HfSiO4 [P-4m2]
functional: GGA-PBEsol
volume per atom: 9.9 Å^3/atom
experiment: HfSiO4 (I41/amd): volume 10.73 Å³/atom (diffraction)

Sc2InAl2N5 [Immm]
functional: r²SCAN
unit-cell parameter a: 3.094 Å
lattice parameter b: 4.439 Å
c lattice constant: 15.40 Å
density: 5.162 g/cm3
average nearest-neighbor distance: 2.122 Å

In₃As₂Sb [I-4m2, no. 119]
functional: PBE+D3
volume per atom: 31.1 Å^3/atom

CdCoTe₂ [Cm, no. 8], lattice fixed to that of CdMnTe₂
functional: GGA-PBEsol
calculated bandgap energy: 0.00 eV

AuYH4 [Cmmm], at 4.5 GPa
functional: PBE+D3(BJ)
density: 8.077 g/cm3
average nearest-neighbor distance: 1.698 Å
mean bond length between the Y site and its 6 nearest neighbours: 2.189 Å

Ag₂In [Amm2, no. 38]
functional: GGA-PBE
formation energy from the elements: -0.01 eV atom⁻¹

Mg6Mn16Ge6Si [Fm-3m]
functional: GGA-PBE
magnetization M: 1.39 μB per atom

AlIn₂N₃ [Cc, no. 9]
functional: r²SCAN
calculated E_g (direct): 1.099 eV

TiMoAl4 [Amm2], +2% biaxial strain in the (010) plane
functional: GGA-PBEsol
DOS within ~0.2 eV of E_F: 0.647 states/eV per atom
strain energy: 6.832 meV per atom
mean biaxial stress (tension positive): 3.581 GPa

SnSeTe, sheet, +3.6% biaxial strain in its plane
functional: GGA-PBEsol
lowest Γ-point phonon frequency excluding acoustic modes (imaginary reported as negative): 80.18 cm-1

Ga2AsBr [R3m], on the lattice of Ga2PBr
functional: LDA
calculated bandgap energy: 0.64 eV

PtFe [Pm-3m, no. 221], lattice fixed to that of NiFe
functional: MS2
DOS within ~0.2 eV of E_F: 0.940 states/eV per atom
average electron speed at the Fermi level: 5.266 10⁵ m/s
spin polarization near E_F: -17.25 %
largest on-site spin moment: 2.134 μ_B
experiment: unstrained PtFe (chemically ordered): ordered moment 2.8 μB (for Fe, neutron diffraction)

copper stannate (CuSnO₃) [R-3, no. 148]
functional: GGA-PBEsol
DOS within ~0.2 eV of E_F: 0.540 states/eV per atom
spin polarization near E_F: -99.61 %
largest on-site spin moment: 0.614 μ_B

ordered Na₀.₅Li₀.₅C [C2, no. 5]
functional: GGA-PBE
unit-cell parameter a: 6.532 Å
lattice parameter b: 6.175 Å
c lattice constant: 9.542 Å
density: 1.423 g/cm3
average nearest-neighbor distance: 1.800 Å
angle β between the conventional lattice vectors a and c: 101.1 °

rhombohedral perovskite potassium niobate
functional: PBE0@PBE
calculated bandgap energy: 4.96 eV

zinc-blende aluminum arsenide [F-43m, no. 216]
functional: GGA-PBEsol
calculated bandgap energy: 1.34 eV
experiment: band gap 2.16 eV

VWSe₂Te₂ [P3m1, no. 156], lattice fixed to that of NbWSe₂Te₂
functional: LDA
DOS within ~0.2 eV of E_F: 0.318 states/eV per atom
spin polarization near E_F: -39.17 %
largest on-site spin moment: 0.859 μ_B

NbMoN₂ [P-6, no. 174]
functional: GGA-PBEsol
formation energy from the elements: -0.93 eV atom⁻¹

Co [Fm-3m]
functional: GGA-PBE
unit-cell parameter a: 3.526 Å
density: 8.929 g/cm3
average nearest-neighbor distance: 2.493 Å
experiment: a = 3.561 Å (cubic), density 8.8 g/cm³ (fcc, 298 K)

Ba₂SnGeS₄, two-dimensional (2D) nanosheet
functional: HSE06@PBE
remark: doubtful
conduction band minimum below the vacuum level: 2.10 eV

NaLiBi2O6 [R3]
functional: MACE-MPA-0 (machine-learned potential)
elastic modulus C44: 56.43 GPa
Poisson's ratio (Voigt–Reuss–Hill average): 0.261
polycrystalline longitudinal elastic wave velocity v_l: 4.708 km/s
transverse acoustic velocity v_T in polycrystalline form: 2.677 km/s
θ_D from elastic constants: 376.2 K

TaRu₂Ag [Fm-3m, no. 225]
functional: GGA-PBE
formation energy from the elements: 0.13 eV atom⁻¹

BaSrCuO₃ [Imm2, no. 44]
functional: SevenNet-l3i5 (machine-learned potential)
energy relative to the C2/m ordering with 56% unlike pairs: 6.296 meV per atom

FePtNi₂ [Pmmm, no. 47], (001)-plane biaxial strain: +1.6%
functional: GGA-PBEsol
unit-cell parameter a: 2.642 Å
lattice parameter b: 3.573 Å
c lattice constant: 5.143 Å
density: 12.60 g/cm3
average nearest-neighbor distance: 2.495 Å
shortest Ni–X distance (X in the first shell): 2.438 Å

La₂MnAlO₆ [P4/mmm, no. 123]
functional: MACE-MPA-0 (machine-learned potential)
volume per atom: 11.7 Å^3/atom

Cs2AuSbCl6 [P4/mmm], at 2 GPa
functional: GGA-PBEsol
volume per atom: 28.3 Å^3/atom

wurtzite zinc telluride
functional: GGA-PBEsol
shear modulus (VRH average): 23.98 GPa
E_Hill: 62.19 GPa
elastic modulus C11: 85.33 GPa
elastic modulus C12: 37.86 GPa
elastic modulus C13: 27.73 GPa
experiment: ZnTe (F-43m): shear modulus 23.4 GPa, Young's modulus 60 GPa (polycrystal, 298 K)

Sc₄YInN₆ [C2/m, no. 12]
functional: PET-MAD-S 1.6 (machine-learned potential)
bulk modulus K: 182 GPa

ScY₂InO₆ [R3, no. 146]
functional: LDA
electron effective mass m*: 0.49 m₀

Mo₃CrS₄Se₄ [P3m1, no. 156], uniaxial strain ∥ [11-20]: +1.6%, transverse dimensions constant
functional: GFN1-xTB (tight binding)
remark: doubtful: it relaxed to a cell whose proportions differ from the given one's by over 8%
calculated bandgap energy: 0.00 eV

Ba₂ZrTiO₆ [P4/mmm, no. 123], uniaxial strain ∥ [110]: +2.4%, transverse dimensions constant
functional: GGA-PBE
average nearest-neighbor distance: 2.212 Å
shortest O–X distance (X in the first shell): 1.958 Å
maximum first-shell bond length around oxygen: 2.154 Å

zinc-blende gallium nitride [F-43m, no. 216]
functional: GGA-PBEsol
mean electronic dielectric constant ε_∞: 5.952
direction-averaged n(0): 2.440
birefringence (n_e − n_o): 0.000
experiment: electronic permittivity 5.35 (zinc blende, single crystal, 300 K), refractive index 2.5 (zincblende, at 413 nm)